crystal & space group & expt. & theory & remark & net magnetic moment μ [Bohr magnetons per atom] \\
\hline
A15 Nb3Pb & - & - & LAK & - & 0.11 \\
Li3NiCoMnO6 & C2, No. 5 & - & BLYP & in its own antiferromagnetic order & 0.00 \\
GdRh2 & Fd-3m & net moment 2.33 μB/atom (roughly, by magnetic measurements) & RPBE & - & 2.34 \\
mullite-type Bi2Fe4O9 & - & - & optB88-vdW & in its own antiferromagnetic order & 0.00 \\
zircon-type EuVO4 & - & - & optB88-vdW & - & 1.00 \\
spinel ZnMn2O4 & - & - & revPBE & in its own antiferromagnetic order & 0.00 \\
CuHg(SeO3)2 & P2_1/c, No. 14 & - & HSEsol & in its own antiferromagnetic order & 0.00 \\
CsTi3Bi5 & P6/mmm, No. 191 & - & rVV10 & - & 0.00 \\
Pt2B & P6_3/mmc, No. 194 & - & optB88-vdW & - & 0.00 \\
LuRh2 Laves phase & - & - & LDA & - & 0.00 \\
alpha-Co2Si & - & - & r²SCANh & in its own antiferromagnetic order & 0.00 \\
WCl4 & C2/m, No. 12 & - & B3LYP & - & 0.00 \\
hercynite (FeAl2O4) & - & - & BLYP & in its own antiferromagnetic order & 0.00 \\
CuFeSe2 & P-42m & - & LDA & in its own antiferromagnetic order & 0.00 \\
alpha-Cr & - & - & r²SCAN & in its own antiferromagnetic order & 0.00 \\
CsCl-type TiCo & - & - & r²SCAN+D4 & - & 0.45 \\